formula, space group, system, theory, remark, result, measured
rhombohedral YAuO2, "R-3m, No. 166", -, EV93, -, optical transition energy (median) 6.538 eV, -
CaGe2O5, P-1, +2% biaxial strain in the (100) plane, PET-OMat-S (machine-learned potential), without LO-TO splitting, highest Γ-point phonon frequency 774 cm-1, -
triclinic InGaSTe, "P1, No. 1", -, rVV10, -, frequency of the highest optical mode at Γ in the computed cell 275.4 cm-1, -
Ba2MgS2BrCl, I4mm, -, MS1, -, hole eff. mass (directional harmonic avg.) 0.842 m_e; alloy formation enthalpy from the I4/mmm parent compounds Ba2MgS2Br2 and Ba2MgS2Cl2 1.055 meV/atom, -
Hg3ZnS2Se2, Cmm2, -, B1WC, -, calculated minimum direct band gap 0.614 eV, -
cubic Fr2MoAgI6, "Fm-3m, No. 225", -, WC, -, largest local spin magnetic moment μ_spin 2.159 μB, -
Si6CSn2Ge3, C2, -, PET-OMAD-S (machine-learned potential), -, volume per atom 20.4 Å³ per atom, -
monoclinic GeSiCSn, "Cc, No. 9", -, SG4, -, volume per atom 17.5 Å³ per atom, -
trigonal Co2AgAl, "P3m1, No. 156", -, SevenNet-l3i5 (machine-learned potential), without LO-TO splitting, highest Γ-point phonon frequency 309 cm-1, -
tetragonal Ag2ZnSnS4, "I-42m, No. 121", -, HSE06@PBE, -, calculated VBM–CBM gap 1.20 eV, -
tetragonal Zn4In3HgAl4, "I4mm, No. 107", -, HSE, -, calculated VBM–CBM gap 0.00 eV, -
TaAs2, P-1, -, MACE-MPA-0 (machine-learned potential), -, volume per atom 18.2 Å³ per atom, -
pyrite-type CoPS, -, -, PET-OMat-S (machine-learned potential), -, volume per atom 13.2 Å³ per atom, -
tetragonal AgZn2InSe4, "I-42m, No. 121", (001) in-plane biaxial strain of -1.5%, GGA-PBEsol, -, volume per atom 24.4 Å³ per atom, -
hexagonal LaZrSi3, "P6_3/mmc, No. 194", constrained to the LaTaSi3 lattice, TPSS, -, DOS within ~0.2 eV of E_F 0.251 states/eV per atom, -
triclinic Na2BeGeSe3S, "P1, No. 1", -, r²SCAN, without LO-TO splitting, highest Γ-point phonon frequency 521 cm-1, -
Mg2AlGa3O8, R-3m, +4.5% shear strain between [11-20] and [1-100], N12-SX, -, calculated minimum direct band gap 5.655 eV; ΔE vs. the undeformed cell 6.606 meV/atom; stress in shear 4.655 GPa, -
tetragonal AgH4MoNO4, "I-4, No. 82", -, LDA, doubtful, hole eff. mass (directional harmonic avg.) 5.939 m_e, -
tetragonal SrNiSn2Si, "I4mm, No. 107", -, GGA-PBEsol, without LO-TO splitting, highest Γ-point phonon frequency 349 cm-1, -
CdPdAu6, I4/mmm, -, TM, -, DOS within ~0.2 eV of E_F 0.341 states/eV per atom, -
trigonal CsTlZrF6, "P312, No. 149", -, GGA-PBEsol, doubtful, hole eff. mass (directional harmonic avg.) 5.748 m_e, -
orthorhombic NbMo3, "Immm, No. 71", -, HSE, -, DOS within ~0.2 eV of E_F 0.363 states/eV per atom; mean magnitude of the group velocity on the Fermi surface 8.727 10⁵ m/s; VRH shear modulus G 114.6 GPa; Hill Young's modulus E_H 300.0 GPa; Hill-averaged Poisson ratio 0.308; polycrystalline P-wave velocity 6.458 km/s, -
TiV2MoN4, P3m1, -, r²SCAN, without LO-TO splitting, highest Γ-point phonon frequency 639 cm-1, -
tetragonal CsLiS, "P4/nmm, No. 129", -, PET-OMAD-S (machine-learned potential), -, volume per atom 25.0 Å³ per atom, -
hexagonal TaRh2, "P6_3/mmc, No. 194", -, GGA-PBEsol, -, ΔE_f -0.50 eV per atom, -
CuSiO3, Pmma, -, LDA+U, not the ground state, net spin moment 0.20 μB per atom, -
monoclinic GeSH2, "Cm, No. 8", -, r2SCAN+rVV10, -, volume per atom 18.8 Å³ per atom, -
monoclinic BaBiSe3, "C2/m, No. 12", -, PET-OMat-S (machine-learned potential), -, ΔE_f -0.97 eV per atom, -
rhombohedral SnS2, "R-3m, No. 166", (0001) in-plane biaxial strain of +0.8%, PET-MAD-S 1.6+D3(BJ) (machine-learned potential), -, volume per atom 23.2 Å³ per atom, -
ScBiO3, Cc, -3% biaxial strain in the (001) plane, r²SCAN, -, calculated VBM–CBM gap 3.15 eV, -
cubic Ti3In, "Pm-3m, No. 221", -, HSE, doubtful, mean magnitude of the group velocity on the Fermi surface 3.105 10⁵ m/s, -
alpha-V2O5, "Pmmn, No. 59", (100) in-plane biaxial strain of -1.5%, r2SCANh, -, calculated minimum direct band gap 3.286 eV, "unstrained V2O5 (Pmmn): smallest direct gap 2.3 eV (powder, diffuse reflectance)"